DFT results

C15 CaPd2 [Fd-3m] by r2SCAN (remark: without LO-TO splitting) => maximum zone-center phonon frequency (no LO-TO splitting) 250 cm^-1
Ti3SiC4 [P-43m] by GFN1-xTB (tight binding) (remark: without LO-TO splitting) => maximum zone-center phonon frequency (no LO-TO splitting) 738 cm^-1
fluorite cadmium fluoride [Fm-3m], same cell size and shape as CaF2 by PBEsol (remark: without LO-TO splitting) => maximum zone-center phonon frequency (no LO-TO splitting) 293 cm^-1 [observed: unstrained CdF2 (Fm-3m): highest zone-centre phonon 315 cm⁻¹ (300 K, Raman scattering)]
yttrium tantalate [C2/m] by MACE-MPA-0 (machine-learned potential) (remark: without LO-TO splitting) => maximum zone-center phonon frequency (no LO-TO splitting) 812 cm^-1 [observed: YTaO4 (C2/c): highest zone-centre phonon 825 cm⁻¹ (powder, Raman at room temperature)]
SrAlSi [P-6m2] by r2SCAN (remark: without LO-TO splitting) => maximum zone-center phonon frequency (no LO-TO splitting) 435 cm^-1
CLYC (CLYC), at 1.5 GPa by LDA (remark: without LO-TO splitting) => maximum zone-center phonon frequency (no LO-TO splitting) 313 cm^-1
VCoSi [F-43m] by PBEsol (remark: without LO-TO splitting) => maximum zone-center phonon frequency (no LO-TO splitting) 372 cm^-1
Zn3S2Se [P3m1] by PBE (remark: without LO-TO splitting) => maximum zone-center phonon frequency (no LO-TO splitting) 318 cm^-1